DFT results

r²SCAN predicts that Au₂Ag₂Mg₃ (space group No. 12) has a volume of 17.7 Å³ per atom.
r²SCAN predicts that C14 Laves phase Pb₂K has a volume of 35.2 Å³ per atom. When Pb2K (P63/mmc) is measured, the volume is 34.44 Å³/atom (diffraction).
r²SCAN predicts that EuAu2AlSi (space group P4/nmm) has a volume of 19.8 Å³ per atom.
r2SCAN+rVV10 predicts that In₃IBr₂ (space group No. 139) has a volume of 37.0 Å³ per atom.
r²SCAN predicts that Sn₅Rh₃Ce₂ (space group No. 36) has a volume of 21.8 Å³ per atom.
r²SCAN gives Al₂Sr₂SiO₇ (space group No. 4) a volume of 13.5 Å³ per atom.
r²SCAN gives GaPt₆Sr₂B (space group No. 166) a volume of 18.5 Å³ per atom.
r2SCAN+U predicts that HfPtNiO₆ (space group No. 102) has a volume of 11.2 Å³ per atom.
r²SCAN gives Ba2HgF8 (space group Immm) a volume of 15.2 Å³ per atom.
r²SCAN predicts that CmSb₃O₉ (space group No. 63) has a volume of 13.0 Å³ per atom.
r²SCAN gives Ga₂In₂Ca (space group No. 139) a volume of 23.7 Å³ per atom.
r²SCAN gives HfMoAs (space group P-62m) a volume of 16.8 Å³ per atom.
r²SCAN predicts that Au₃La₂Sb (space group No. 69) has a volume of 25.4 Å³ per atom.
r2SCAN+rVV10 predicts that C₈H₁₀N₄OS₂ (space group No. 4) has a volume of 10.2 Å³ per atom.
r²SCAN gives Ca5MgIn6 (space group Immm) a volume of 27.3 Å³ per atom.
r²SCAN gives Al₃PtY₃ (space group No. 12) a volume of 23.1 Å³ per atom.